crystal & space group & case & functional & remark & EA [eV] & experiment \\
\hline
ZnHgSSe(11-20) slab & P3m1 & 6.2 Å thick & PBE+D3(BJ) & - & 4.30 & - \\
GaAlTe2 & P3m1 & sheet, 2 layers & MS2 & - & 3.77 & - \\
magnesium silicon nitride(11-20) slab & P3m1 & 6.2 Å thick & PBEsol & - & 3.10 & - \\
wurtzite AlAs & P63mc & (11-20) surface, 8.1 Å film & PBE & - & 3.77 & AlAs (F-43m): electron affinity = 3.5 eV (approximate value) \\
ordered Ge0.25Si0.75(001) slab & C2/m & 13.4 Å slab, dangling bonds saturated with H & HSE06@PBE & - & 3.44 & - \\
2H-molybdenum ditelluride & P63/mmc & freestanding sheet, 4L & rev-vdW-DF2 & - & 4.18 & MoTe2 (P63/mmc): electron affinity = 4.14 eV (film, 5.6 nm, UPS valence edge combined with the Tauc gap) \\
cadmium oxide(100) slab & P42/mnm & 6.1 Å thick & PBE+D3 & - & 4.66 & - \\
ordered Ga0.6Al0.4Sb(100) slab & Imm2 & 8.7 Å thick & HSE06 & - & 3.77 & - \\
Sn2PtSSe5 & - & sheet & r2SCAN & doubtful & 4.74 & - \\
h-ScN & P63/mmc & (11-20) surface, 9.2 Å film & LDA & - & 2.37 & - \\
ordered Ga0.5Al0.5As(100) slab & Pmn21 & 6.1 Å thick & LDA & - & 4.59 & - \\
Si4C(11-20) slab & R3m & 3.5 Å thick & PBEsol & - & 4.50 & - \\
lead metagermanate(001) slab & C2/m & 6.7 Å thick & LDA & - & 4.32 & - \\
BiSbSTe2 & R3m & freestanding sheet, 3L & PBE+D3(BJ) & doubtful & 5.88 & - \\
In2Si2O7 & C2/m & (110) surface, 5.1 Å film & LDA & - & 5.37 & - \\
orthorhombic tridymite (silica) & C2221 & (110)-oriented surface, 4.4 Å thick & PBE0@PBE & - & 2.03 & SiO2 (amorphous): electron affinity = 0.9 eV (300 K, approximate) \\